| crystal | space group | system | method | remark | calculated band-gap energy [eV] | measured |
|---|---|---|---|---|---|---|
| Sc3Ir3Co3AlIn2 | No. 44 | - | PBEsol | - | 0.0 | - |
| AgAlSiTe2Se2 | No. 5 | - | LDA | - | 1.3 | - |
| MnRe3Ga4Si4 | No. 107 | -1.5% uniaxial strain along [110] | PBEsol | - | 0.0 | - |
| YSi | No. 63 | on the lattice of LuSi | HSE06 | - | 0.0 | unstrained YSi (Cmcm): band gap = 0 eV (metallic, no gap) |
| Hf3ZrN4 | Cmmm | - | HISS | - | 0.0 | - |
| 2H-SiC | - | +1% uniaxial strain along [11-20] | PBEsol+D3 | - | 2.1 | unstrained SiC (2H, P63mc): band gap = 3.2 eV |
| CsLiMgO2 | No. 12 | - | DD-r²SCANH | - | 6.5 | - |
| LuScCCl2 | No. 10 | - | HSE06+D3(BJ) | - | 1.5 | - |
| Ta4Mo | R-3m | +0.75% uniaxial strain along [11-20] | HSE06 | - | 0.0 | - |
| alpha-CO | P213 | at 1.5 GPa | vdW-DF3-opt2 | - | 5.4 | - |
| BeAl2Te3Se | No. 1 | +1.5% uniaxial strain along [100] | PBEsol | - | 1.5 | - |
| NiCuTe | F-43m | -1% biaxial strain in the (001) plane | HSE06 | - | 0.0 | - |
| NiAg4Al5 | No. 123 | - | HSE06 | - | 0.0 | - |
| LaIr | No. 166 | - | PBEsol | - | 0.0 | - |
| PbCd3S4 | No. 8 | - | r²SCANh | - | 2.2 | - |
| Sc4MoAl3 | I4/mmm | - | HSE06 | - | 0.0 | - |
| CoCu7 | Fmmm | - | HSE06 | - | 0.0 | - |
| ordered GaTe0.5Se0.5 | No. 187 | - | r²SCAN+D4 | - | 0.6 | GaTe0.5Se0.5 (alloy, monoclinic, C2/m): band gap = 1.8 eV (nanostructure, photoluminescence) |
| Pt2RhCu5 | No. 139 | - | HSE06 | - | 0.0 | - |
| Ge4SeS3 | Pm | - | GW (G0W0 from PBE) | - | 1.6 | - |
| Ga2AlBP4 | No. 111 | on the lattice of Ga2AlBAs4 | evGW@r²SCAN | - | 1.6 | - |
| PbHgSe2 | R3m | - | B1WC | - | 1.3 | - |
| FrLuTe2 | No. 194 | - | SCAN | - | 1.6 | - |
| La3CuSnSe7 | No. 173 | - | mBEEF | - | 1.7 | - |
| RhGa2 | No. 140 | - | HSE06 | doubtful | 0.0 | - |
| Cu2In3 | No. 164 | on the lattice of Ni2In3 | HSE06 | - | 0.0 | - |
| tetragonal SiS2 | - | -4.5% uniaxial strain along [001], other dimensions held | HSE06 | - | 4.0 | - |
| MgPtO3 | No. 63 | - | mBJ | - | 2.7 | - |
| La2InGa3Al4 | No. 38 | +1.6% uniaxial strain along [001], other dimensions held | HSE06 | - | 0.0 | - |
| In4Al2AsSb5 | No. 156 | +2% biaxial strain in the (0001) plane, other dimensions held | HSE06 | - | 0.2 | - |
| Ba2GeSiN4 | I-4 | - | optB88-vdW | - | 2.4 | - |
| Ge3Sc2Se2Te4 | No. 160 | - | HSE06 | - | 0.0 | - |